Simulation summary

According to r²SCAN, of the electrons alone, at long wavelengths, Cd2CsI5 (P21/m) has a birefringence of 0.064 and an index of refraction (n) of 1.992.
At the r²SCAN+U level, InO9V3 (C2/c) shows an average volume per atom of 16.7 Å³/atom.
At the DFT-HSE06 level, CuLaOS (P4/nmm) shows a calculated E_gap of 2.89 eV. As measured, CuLaOS (P4/nmm) has a band gap of 3.1 eV.
At the DFT-r2SCAN level, Mo2CdC (P63/mmc) shows a magnetic moment of 0.00 μB/atom.
According to r²SCAN+rVV10, Ba2W2N5 (C2/m) has an average volume per atom of 16.6 Å³/atom.
At the DFT-r2SCAN level, CrFeO6Y2 (P21/c) shows a thermal-conductivity-weighted median phonon mean free path at room temperature from r2SCAN BTE calculations of 49.1 nm and a 4-phonon to total scattering rate ratio for heat-carrying modes (phonon BTE, r2SCAN, 300 K) of 7.6 %.
At the r²SCAN, Reuss's bound at 300 K level, L21 Co2GaMn shows a r2SCAN-calculated K_Reuss at room temperature of 160.2 GPa.
At the DFT-r2SCAN level, Hf5ScSi4 (P4/m) shows a G of 101 GPa and an elastic modulus (E) of 244 GPa.
According to DFT-r2SCAN, Cu5GaP (P4/mmm) has a density ρ of 7.80 g/cm^3, a signed distance to the hull of all other phases (positive above) of 72 meV/atom, a cohesive energy per atom of 3.75 eV atom⁻¹ and a N(E_F) of 0.29 per eV per atom.
At the r²SCAN+rVV10 level, Hg2MgTe3 (Cc) shows a density ρ of 6.52 g/cm^3, a signed distance to the hull of all other phases (positive above) of 13 meV/atom and a cohesive energy per atom of 2.22 eV atom⁻¹.
At the Boltzmann equation in r²SCAN level, CdMn4Se8 (F-43m) (temperature: 300) (remark: without scattering by electrons or spins; metallic, and in good metals electrons carry most of the heat; the lattice part leaves out scattering by electrons, so may be too high) shows a directionally averaged lattice thermal conductivity κ_L at room temperature from the r2SCAN phonon BTE of 2.63 W/(m·K), a smallest eigenvalue of the κ_L tensor at room temperature (r2SCAN-BTE) of 2.63 W/(m·K) and a ratio of maximum to minimum directional lattice thermal conductivity at room temperature from the Boltzmann transport equation with the r2SCAN functional of 1.00.
At the r²SCANh level, Sr6CdSn(BO3)6 (R-3) shows a magnetic moment of 0.00 μB/atom.
At the r²SCANh level, chalcopyrite CuBSe2 (I-42d) shows a calculated E_gap of 2.30 eV.
According to rev-vdW-DF2, ZrSiPo (P4/nmm) has a density ρ of 7.60 g/cm^3, a signed distance to the hull of all other phases (positive above) of 1 meV/atom and a N(E_F) of 0.28 per eV per atom.
At the r²SCAN+rVV10 level, BiO2Sc2 (I4/mmm) shows a calculated E_gap of 0.00 eV.
According to phonons alone in PBEsol, at 300 K, Al3CoCu (P3m1) has an electron mean free path at room temperature of 25.3 nm.
At the r²SCAN+D4 level, alpha-CTa2 shows a calculated E_gap of 0.00 eV. Measurements on it find a band gap of 0 eV (a metal, no gap).
At the r²SCAN+rVV10 level, O4VZn2 (Imma) shows a heat of formation of -2.09 eV atom⁻¹.
According to HSE06 with spin-orbit coupling, Ga2SnTe (I-42d) has a minimum direct gap minus fundamental gap from HSE06 with spin-orbit coupling of 0.00 eV and a spin–orbit lowering of the HSE06 gap E_g of 0.20 eV.
At the an optimally tuned hybrid (PBE-based, with a spin-orbit correction) level, AgZn2InS4 (I-42m) shows a calculated E_g^dir − E_g (optimally tuned hybrid) of 0.00 eV.
According to r²SCAN+rVV10, TlRhTe2 (R-3m) has a K_0 of 51 GPa.
According to time-dependent r²SCAN, GaNi2S3 (Cc) has a main EELS peak energy (TDDFT) of 20.2 eV.
At the DFT-HSE06 level, TlVO3 (Pbcm) (remark: without LO-TO splitting) shows an ω_max(Γ) of 1017 cm⁻¹.
At the DFT-r2SCAN level, Ba4Zn3Ga5 (P-6m2) (remark: the magnetic order is undecided) shows a magnetic moment of 0.04 μB/atom.